Crystal & Space group & Case & Method & Remark & Result & expt. \\
\hline
Ir$_2$Cu & I4/mmm & - & DFT (PBE) & - & lowest optical phonon frequency at Γ (imaginary shown as negative) 133.2 cm⁻¹ & - \\
PdAu3 & P-6m2 & - & r2SCAN+rVV10 & - & cell volume per atom 16.7 Å³/atom & - \\
cubic CsPbBr$_3$ & Pm$\bar{3}$m & +2.4% uniaxial deformation along [110] & GW (G0W0 from PBEsol) & - & calculated lowest direct band-gap energy E$_{dir}$ 2.723 eV & - \\
2H-WSe$_2$ & P6$_3$/mmc & +0.8% uniaxial deformation along [1$\bar{1}$00] & MACE-MPA-0+D3(BJ) (machine-learned potential) & - & lowest optical phonon frequency at Γ (imaginary shown as negative) 21.57 cm⁻¹ & - \\
TaZrSe$_2$ & P$\bar{6}$m2 & - & rev-vdW-DF2 & - & E$_f$ -0.54 eV/atom & - \\
HfNbCN & R3m & - & WC & - & electronic DOS in a window of about ±0.2 eV centered on the Fermi energy 0.337 states/eV per atom; Fermi-surface average of v$_F$ 6.559 10⁵ m/s & - \\
PbSrZr$_2$O$_6$ & Amm2 & - & DFT-LDA & - & hole effective mass (harmonic mean over directions) 1.496 m0; ΔE relative to Cmmm 15.43 meV atom⁻¹ & - \\
Ni$_3$Ta$_2$O$_8$ & P$\bar{1}$ & - & PBE+U & - & lattice parameter a 5.106 angstrom; cell parameter along the b axis 5.708 angstrom; lattice parameter c 5.928 angstrom & - \\
ordered Sr$_{0.5}$Ca$_{0.5}$O & P4/mmm & - & GW (G0W0 from PBE) & - & calculated band gap 5.34 eV & - \\
CdSnO$_2$ & P4/nmm & under an applied pressure of 6 GPa & PW91 & - & calculated band gap 0.00 eV & - \\
InGa$_3$Se$_3$S & P3m1 & (0001) plane strained biaxially by +2% & r2SCAN+D3(BJ) & - & ε$_⊥$ (normal to the (0001) plane) -1.491 % & - \\
AuZnP$_3$ & C2/m & -1.5% uniaxial deformation along [100] & DFT (PBEsol) & - & distance from gold to the furthest atom in its first coordination sphere 2.331 angstrom; average transverse strain 0.460 % & - \\
KCo$_2$Se$_2$ & I4/mmm & - & PW91 & - & calculated band gap 0.00 eV & - \\
BaAg2SnS4 & I222 & -0.5% biaxial strain in the (001) plane & DFT (PBEsol) & doubtful: the gap is so narrow that the bands may be inverted & effective mass of electrons 0.30 m0 & - \\
VSeTe & - & 2D sheet, both in-plane lattice constants changed by -0.5% & SevenNet-l3i5 (machine-learned potential) & - & energy relative to the unstrained structure 0.472 meV atom⁻¹; mean in-plane 2D stress (positive = tensile) -0.439 N/m & - \\
In$_3$GaTe$_2$Se$_2$ & C2 & -0.8% uniaxial deformation along [001] & r2SCAN meta-GGA & - & cell volume per atom 30.6 Å³/atom & - \\
W4Hf3Si5 & Cm & - & r2SCAN+rVV10 & - & electronic DOS in a window of about ±0.4 eV centered on the Fermi energy 0.454 states/eV per atom & - \\
beta-Sn3N4 & P63/m & - & MS2 & - & calculated band gap 0.30 eV & Sn3N4 (γ, spinel, Fd-3m): band gap 1.55 eV \\
Cu & - & - & DFT (PBE) & - & cell volume per atom 12.0 Å³/atom & volume 11.81 Å³/atom (diffraction) \\
antifluorite Rb$_2$S & Fm$\bar{3}$m & under an applied pressure of 6 GPa & GW (G0W0 from LDA) & - & calculated band gap 3.95 eV & - \\
ordered W$_{0.75}$Mo$_{0.25}$Se$_2$ & Pmm2 & -1.5% uniaxial deformation along [010] & PBE+D3(BJ) & doubtful & effective mass of electrons 0.74 m0 & - \\
Li$_6$Mn$_5$O$_{10}$ & P1 & - & PBE+U & - & highest spin moment of any atom 4.580 Bohr magnetons & - \\
MoSeTe & - & 2D sheet, both in-plane lattice constants changed by -1.5% & DFT (PBE) & doubtful & electronic DOS in a window of about ±0.2 eV centered on the Fermi energy 0.184 states/eV per atom & - \\
ramsdellite MnO$_2$ & Pnma & (001) plane strained biaxially by +3% & DFT (PBE) & - & distance from oxygen to the furthest atom in its first coordination sphere 1.939 angstrom; ε$_⊥$ (normal to the (001) plane) -3.946 % & - \\
Nb$_2$Ni$_2$GeSi$_3$ & Pm & - & SevenNet-l3i5 (machine-learned potential) & doubtful: it relaxed to a cell whose proportions differ from the given one's by over 8%; without LO-TO splitting & highest phonon wavenumber at q = 0 (without LO–TO splitting) 388 cm⁻¹ & - \\
1T-PtS$_2$ & - & - & rev-vdW-DF2 & - & lowest optical phonon frequency at Γ (imaginary shown as negative) 289.4 cm⁻¹ & - \\
Ru$_3$Rh & P$\bar{6}$m2 & (0001) plane strained biaxially by -0.5% & DFT (PBE) & without LO-TO splitting & highest phonon wavenumber at q = 0 (without LO–TO splitting) 256 cm⁻¹ & - \\
Bi2CoAlO6 & R3 & - & MACE-MPA-0 (machine-learned potential) & - & arithmetic mean of the Voigt and Reuss shear moduli 43.24 GPa; E$_{Hill}$ 112.2 GPa; single-crystal elastic constant C11 198.4 GPa; single-crystal elastic constant C12 103.1 GPa; single-crystal elastic constant C13 34.24 GPa; single-crystal elastic constant C33 131.4 GPa & - \\
CaMgTi2O6 & Imm2 & - & SevenNet-0 (machine-learned potential) & - & lowest optical phonon frequency at Γ (imaginary shown as negative) -159.5 cm⁻¹ & - \\
ordered In$_{0.25}$Al$_{0.75}$Sb & Pmm2 & - & r2SCAN meta-GGA & - & electronic DOS in a window of about ±0.2 eV centered on the Fermi energy 0.594 states/eV per atom & - \\
Si5GeN8 & Pm & +0.75% biaxial strain in the (001) plane & DFT (PBE) & - & lattice parameter a 7.777 angstrom; cell parameter along the b axis 2.977 angstrom; lattice parameter c 7.724 angstrom; density 3.490 g/cm^3; mean nearest-neighbour (NN) spacing 1.753 angstrom; shortest bond length from Si to its first coordination sphere 1.725 angstrom & - \\
GaAlAs2 & P3m1 & - & PET-OMat-S (machine-learned potential) & - & cell volume per atom 23.7 Å³/atom & - \\